First-principles data

orthorhombic SeOH2 (Pca21), at 3 gigapascals
functional: r2SCAN+D3(BJ)
mean atomic volume: 10.6 Å³ per atom

orthorhombic manganese tetraboride (Pnnm), [001] axis strained uniaxially by -1.5%
functional: PBEsol
mean atomic volume: 7.0 Å³ per atom
experiment: unstrained MnB4 (C2/m): volume 7.33 Å³/atom (diffraction)

cubic plutonium monosilicide (F-43m)
functional: GAM
remark: not the ground state
mean atomic volume: 36.4 Å³ per atom
experiment: PuSi (Pnma): volume 21.85 Å³/atom (diffraction)

NbCu3 (Fm-3m)
functional: r²SCAN
mean atomic volume: 13.1 Å³ per atom

tetragonal BaNdV2O5 (P4/mmm)
functional: r²SCAN
remark: doubtful
mean atomic volume: 13.1 Å³ per atom

trigonal Ga2B4N3P3 (P3m1)
functional: r²SCAN
mean atomic volume: 11.2 Å³ per atom

monoclinic Ba3Cd2P4 (C2/m)
functional: PBEsol
mean atomic volume: 25.1 Å³ per atom

orthorhombic PdCuSbSeS (Cmc21)
functional: PBEsol
mean atomic volume: 19.6 Å³ per atom

tetragonal Fe3CoPd2Ni6 (P4mm), biaxial ε∥ = +0.5%, (110) plane
functional: PET-OMat-S (machine-learned potential)
mean atomic volume: 12.0 Å³ per atom

orthorhombic Cu3Al5 (Pmmm)
functional: MS-PBEl
mean atomic volume: 14.1 Å³ per atom

TiCu2Al (P63/mmc), -1.5% biaxial strain in the (0001) plane
functional: r²SCAN
mean atomic volume: 13.6 Å³ per atom
experiment: unstrained TiCu2Al (Fm-3m): volume 13.66 Å³/atom (diffraction)

cubic Sr2CoVO6 (Fm-3m)
functional: PBEsol
mean atomic volume: 10.7 Å³ per atom